DFT results

Experimentally, unstrained URh2Si2 (I4/mmm) has an ordered moment of 1.96 μB (powder, for U, 4.2 K, neutron diffraction). Within HSE06, URh2Si2 (I4/mmm) (+2.4% biaxial strain in the (110) plane) is found to have a density of states within about 0.4 eV of the Fermi level of 0.298 states/eV per atom and a largest spin moment on one atom of 2.206 μB.
Within AM05, MnFe$_{2}$Ni (P4/mmm) (+1.6% biaxial strain in the (001) plane) (remark: doubtful) is found to have a net magnetic moment of 0.75 μB/atom.
A sheet of WMo2S6 was studied in HISS, where its computed smallest direct gap equals 2.168 eV.
AcInOSe$_{2}$ (P4/nmm) was studied in MS2 (remark: doubtful: it includes the strain energy of another functional's geometry), where its formation energy equals -1.89 eV/atom.